{"compound": "MnAl", "space_group": "Pm-3m", "system": "+2% biaxial strain in the (111) plane, other dimensions held", "method": "DFT (PBEsol)", "remark": "without LO-TO splitting", "maximum zone-center phonon frequency (no LO-TO splitting) [cm-1]": 342}
{"compound": "Mn2FePb", "space_group": "P4/mmm, No. 123", "method": "DFT (LDA)", "electronic DOS in a window of about ±0.2 eV centered on the Fermi energy [states/eV per atom]": 1.157, "mean magnitude of the group velocity on the Fermi surface [10⁵ m/s]": 1.720, "spin polarisation in the vicinity of the Fermi level [%]": -7.62, "largest on-site spin moment [μ_B]": 2.424}
{"compound": "Sr3ZrAl2O9", "space_group": "P-3m1, No. 164", "method": "DFT (PBEsol)", "c33 [GPa]": 263.1, "c44 [GPa]": 91.77, "polycrystalline Poisson's ratio ν (Hill average)": 0.267, "longitudinal acoustic velocity (polycrystalline average) [km/s]": 7.310, "transverse wave speed cT in a polycrystalline solid [km/s]": 4.124, "θD from the mean sound velocity [K]": 598.7}
{"compound": "Ta2Au3", "space_group": "Fmmm, No. 69", "method": "DFT (r2SCAN)", "length of lattice vector a [Å]": 4.113, "length of lattice vector b [Å]": 4.114, "c-axis length [Å]": 20.54, "volumetric mass density [g cm⁻³]": 18.21, "mean nearest-neighbour distance [Å]": 2.868, "average distance from Ta to its 12 nearest neighbors [Å]": 2.892}
{"compound": "InAu2ZnAl", "space_group": "P3m1, No. 156", "method": "SevenNet-0 (machine-learned potential)", "E_f [eV/atom]": -0.26}
{"compound": "CdB2GeO6", "space_group": "R-3", "method": "revPBE0", "calculated band gap [eV]": 6.08}
{"compound": "AgCuMn2O4", "space_group": "P-6m2, No. 187", "method": "hybrid DFT (HSE06)", "remark": "not the ground state", "magnetic moment per atom [μB/atom]": 1.00}
{"compound": "Nb2Pd", "space_group": "Fmmm, No. 69", "system": "(100)-plane biaxial strain: +0.5%", "method": "OFR2", "average volume per atom [Å^3/atom]": 16.5}
{"compound": "Ta2V3Ni", "space_group": "R-3m, No. 166", "method": "DFT (r2SCAN)", "E_f [eV/atom]": -0.16}
{"compound": "rhombohedral BiAlO3", "system": "+6.75% [1-100]/[11-20] shear strain", "method": "hybrid DFT (HSE06)", "calculated direct gap Eg,dir [eV]": 3.791}
{"compound": "wurtzite CdS", "method": "DFT (PBEsol)", "minimum optical phonon frequency ω_min at the Γ point (imaginary modes negative) [cm-1]": 43.96}
{"compound": "SrCdOTe", "space_group": "P63mc, No. 186", "method": "DFT (PBEsol)", "minimum optical phonon frequency ω_min at the Γ point (imaginary modes negative) [cm-1]": 37.79}
{"compound": "Pb3InO", "space_group": "Pm-3m", "method": "hybrid DFT (HSE06)", "minimum optical phonon frequency ω_min at the Γ point (imaginary modes negative) [cm-1]": -83.95}
{"compound": "Mg3BeSe4", "space_group": "P-43m, No. 215", "method": "DFT (PBEsol)", "ε(0)": 7.8}
{"compound": "Mn2P", "space_group": "P4/nmm, No. 129", "system": "at the lattice parameters of Mn2As", "method": "DFT (LDA)", "electronic DOS in a window of about ±0.2 eV centered on the Fermi energy [states/eV per atom]": 1.014, "spin polarisation in the vicinity of the Fermi level [%]": -25.22, "largest on-site spin moment [μ_B]": 3.441, "lab value": "unstrained Mn2P (P-62m): ordered moment 0.84 μB (powder, for Mn, neutron diffraction)"}
{"compound": "MgCdZnS3", "space_group": "Imm2, No. 44", "method": "DFT (PBEsol)", "ε(0)": 8.4}